compound  symmetry  case  method  volume [Å3/atom]  measured
Sr2ZrBiO6  P21/c, #14  +0.75% [010] uniaxial strain  r2SCAN  14.8  -
ordered Mg0.2Cd0.4Hg0.4Se  I-4m2, #119  (001) in-plane biaxial strain of +0.8%  HSE06  28.8  -
WPt6Zn  P4/mmm  -  PBEsol  14.8  -
BaIn6Sn2  P4/mmm, #123  -  r2SCAN  29.5  -
ordered Zr0.25Ti0.75Se3  Cm, #8  -1% [100] uniaxial strain  HSE06+D3  22.1  -
YRu4Si6  I-42m, #121  -  PBEsol  15.9  -
tantalum(IV) oxide  Fmm2, #42  -  LDA+U  12.2  TaO2 (I41/a): volume 11.31 Å³/atom (diffraction)
ordered HfSe1.8Te0.2  P3m1, #156  (0001) in-plane biaxial strain of +2%  r2SCAN+D3(BJ)  26.4  -